With HSE06 hybrid DFT, we obtain for TaSbO4 (Pna21) a computed energy gap including spin-orbit interaction of 4.15 eV and a formation energy with respect to competing phases of -25 meV atom⁻¹. Experiment gives it a band gap of 3.7 eV (powder, diffuse reflectance).
Calculations on MgCd3Si4P8 (P-4) with HSEsol yield a computed energy gap including spin-orbit interaction of 1.89 eV, a theoretical density of 3.62 g/cc and a formation energy with respect to competing phases of -1 meV atom⁻¹.
With HSE06 hybrid DFT, we obtain for monoclinic NbVTe2Cl6O2F8 (Pm) a computed energy gap including spin-orbit interaction of 4.23 eV.
With r2SCAN's bands with HSE06's correction to the gap (with spin-orbit coupling), we obtain for delafossite AgAlO2 (R-3m) (temperature: 300, carriers: electrons, doping: 19) a computed energy gap including spin-orbit interaction of 2.84 eV. In the lab, it shows an optical gap of 3.6 eV (powder, diffuse reflectance).
With HSE06 hybrid DFT, we obtain for Hf3Zr4TiO16 (I-4m2) a computed energy gap including spin-orbit interaction of 5.27 eV.
Calculations on monoclinic La6Y5ScO18 (P21/c) with HSE06 hybrid DFT yield a computed energy gap including spin-orbit interaction of 6.11 eV.
Calculations on Rb3KBa4Ti4Nb4O24 (Cm) with HSE06 hybrid DFT yield a computed energy gap including spin-orbit interaction of 3.82 eV.
With HSEsol, we obtain for CsZn2AlTe4 (P2/c) a computed energy gap including spin-orbit interaction of 2.69 eV and a formation energy with respect to competing phases of 46 meV atom⁻¹.
Calculations on triclinic SiTe2O8 (P-1) with HSE06 hybrid DFT yield a computed energy gap including spin-orbit interaction of 3.64 eV and a formation energy with respect to competing phases of 16 meV atom⁻¹.
Calculations on monoclinic Ca4SbBr5 (C2/m) with derived from HSE06 and from r2SCAN's bands fitted to HSE06's (with spin-orbit coupling) yield a computed energy gap including spin-orbit interaction of 1.97 eV.
Calculations on ZnGa4Se5 (P-3m1) (gap: HSE06, wavelength: 589, thickness: 500) with HSE06 (with r2SCAN's spin-orbit coupling added) yield a computed energy gap including spin-orbit interaction of 1.71 eV and a computed E_g^dir − E_g (with SOC) of 0.00 eV.
Calculations on orthorhombic Ti7GeO16 (Pmmm) with HSE06 hybrid DFT yield a computed energy gap including spin-orbit interaction of 3.25 eV, a theoretical density of 4.51 g/cc and a formation energy with respect to competing phases of 39 meV atom⁻¹.
Calculations on wurtzite AlSb (P63mc) (temperature: 900, carriers: electrons, doping: 19) with r2SCAN's bands with HSE06's correction to the gap (with spin-orbit coupling) yield a computed energy gap including spin-orbit interaction of 1.40 eV. In experiments on AlSb (F-43m), the band gap is 1.58 eV (indirect).
Calculations on cubic Ru2ZrSi (Fm-3m) (temperature: 900, carriers: holes, doping: 19) with r2SCAN's bands with HSE06's correction to the gap (with spin-orbit coupling) yield a computed energy gap including spin-orbit interaction of 0.90 eV.
Calculations on trigonal Li5Nb5WO18 (P3) with r2SCANh yield a computed energy gap including spin-orbit interaction of 4.35 eV, a theoretical density of 5.14 g/cc and a formation energy with respect to competing phases of 9 meV atom⁻¹.
Calculations on monoclinic ordered In0.1Ga0.4Al0.5Sb0.8As0.2 (P2) with r2SCANh yield a computed energy gap including spin-orbit interaction of 1.40 eV, a theoretical density of 4.88 g/cc and a formation energy with respect to competing phases of 36 meV atom⁻¹.
With HSE06 (with r2SCAN's spin-orbit coupling added), we obtain for monoclinic Ga5As5H5IBr4 (Cm) (gap: HSE06, wavelength: 589, thickness: 500) a computed energy gap including spin-orbit interaction of 1.48 eV and a computed E_g^dir − E_g (with SOC) of 0.00 eV.
With HSE06 hybrid DFT, we obtain for Al6TeO12 (C2/m) a computed energy gap including spin-orbit interaction of 4.11 eV, a theoretical density of 4.27 g/cc and a formation energy with respect to competing phases of 43 meV atom⁻¹.
Calculations on rhombohedral La5Bi3Al8O24 (R3) with HSE06 hybrid DFT yield a computed energy gap including spin-orbit interaction of 4.29 eV.
Calculations on monoclinic La2Ti3O9 (C2/m) with r2SCANh yield a computed energy gap including spin-orbit interaction of 3.34 eV, a theoretical density of 5.41 g/cc and a formation energy with respect to competing phases of 30 meV atom⁻¹.
With r2SCANh, we obtain for rhombohedral CdGa18P18S (R3) a computed energy gap including spin-orbit interaction of 2.33 eV, a theoretical density of 4.19 g/cc and a formation energy with respect to competing phases of 22 meV atom⁻¹.
Calculations on orthorhombic PdBr2 (Pnnm) (temperature: 600, carriers: electrons, doping: 19) with r2SCAN's bands with HSE06's correction to the gap (with spin-orbit coupling) yield a computed energy gap including spin-orbit interaction of 1.99 eV.
Calculations on triclinic Cs2I4O11 (P1) with HSE06 hybrid DFT yield a computed energy gap including spin-orbit interaction of 4.30 eV and a formation energy with respect to competing phases of 9 meV atom⁻¹.
Calculations on Sn4Ge4SeS7 (Pm) with HSE06 hybrid DFT yield a computed energy gap including spin-orbit interaction of 1.34 eV.
Calculations on monoclinic Cs2Nd2(SeO3)(TeO3)I4 (P21/m) with HSE06 hybrid DFT (remark: 4f levels left out) yield a computed energy gap including spin-orbit interaction of 4.28 eV.
With HSE06 hybrid DFT, we obtain for TlIn7S8 (R3m) a computed energy gap including spin-orbit interaction of 1.44 eV.
With r2SCANh, we obtain for orthorhombic TiSn7O16 (Immm) a computed energy gap including spin-orbit interaction of 3.35 eV, a theoretical density of 6.68 g/cc and a formation energy with respect to competing phases of 15 meV atom⁻¹.
With r2SCAN+U, we obtain for trigonal Lu2Cu6ScIn3O12 (P-31m) a computed energy gap including spin-orbit interaction of 1.34 eV.
With derived from HSE06 and from r2SCAN's bands fitted to HSE06's (with spin-orbit coupling), we obtain for monoclinic GaPON2 (P21) (temperature: 300, bands: hse06, carriers: electrons, doping: 19) a computed energy gap including spin-orbit interaction of 5.65 eV.
Calculations on monoclinic TiGe7O16 (P2/m) with HSE06 hybrid DFT yield a computed energy gap including spin-orbit interaction of 3.19 eV.
With HSE06 (with r2SCAN's spin-orbit coupling added), we obtain for tetragonal Bi2Ti2O7 (I-42d) (gap: HSE06, wavelength: 589, thickness: 500) a computed energy gap including spin-orbit interaction of 3.58 eV and a computed E_g^dir − E_g (with SOC) of 0.02 eV. Experiment gives Bi2Ti2O7 (Fd-3m) a band gap of 3.0 eV.
With HSE06 hybrid DFT, we obtain for orthorhombic Rb2Tl2HgMn5Te8 (Pccm) a computed energy gap including spin-orbit interaction of 1.60 eV.